Within MACE-MPA-0 (machine-learned potential), ilmenite NaSbO₃ (R3̄, rhombohedral) is found to have an average volume per atom of 13 A^3/atom. Measurements on NaSbO3 (R-3) find a volume of 12.92 Å³/atom (diffraction).

ScInN₂ (P4/mmm, tetragonal) (+3.6% uniaxial strain along [110], other dimensions held) was studied in PBE (remark: doubtful: the gap is so narrow that the bands may be crossed or inverted), where its calculated minimum vertical band gap equals 0.466 eV.

Ge₅SiN₈ (Pm, monoclinic) was studied in PET-MAD-S 1.6 (machine-learned potential), where its average volume per atom equals 12 A^3/atom.

MoCo₂B₄ (Immm, orthorhombic) (-1.5% biaxial strain in the (010) plane) was studied in AM05, where its average volume per atom equals 8 A^3/atom. As measured, unstrained MoCo2B4 (Immm) has a volume of 8.34 Å³/atom (diffraction).

brookite (TiO₂) (+3.6% shear strain between [010] and [001]) was studied in LDA, where its calculated band gap Eg equals 2.3 eV. In the lab, unstrained TiO2 (brookite, Pbca) shows a band gap of 3.2 eV (direct).

A free-standing 2D crystal of CAsH₆F was studied in HSEsol (remark: doubtful), where its ionisation energy equals 7.6 eV.

B2 VRu (Pm3̄m, cubic) was studied in PBEsol (remark: doubtful), where its average Fermi velocity equals 3.002 10⁵ m/s.

Al₂TeSe (R3m, rhombohedral) was studied in PBE+D3, where its lowest ω_opt(Γ) (< 0 if imaginary) equals 56.08 cm^-1.

Within r2SCAN, VO₂ (I4₁/amd, tetragonal) (remark: doubtful: it includes the strain energy of another functional's geometry) is found to have a heat of formation of -2.6 eV/atom. Experiment gives V2O4 (P21/c) a formation enthalpy of -342 kcal/mol, or -2.47 eV/atom (298 K).

Within MACE-MPA-0 (machine-learned potential), BiNbO4 (P-4m2) is found to have an average volume per atom of 13 A^3/atom. In the lab, BiNbO4 (P-1) shows a volume of 13.55 Å³/atom (diffraction).

PtPd₂NiSi₄ (Pm, monoclinic) was studied in MACE-MPA-0 (machine-learned potential), where its lowest ω_opt(Γ) (< 0 if imaginary) equals 68.83 cm^-1.

Within rVV10, GaAlBN3 (P-3m1) is found to have an a-axis length of 3.019 angstrom, a unit-cell parameter c of 21.16 angstrom, a mass per unit volume of 2.974 g/cm³ and a mean nearest-neighbour distance of 1.743 angstrom.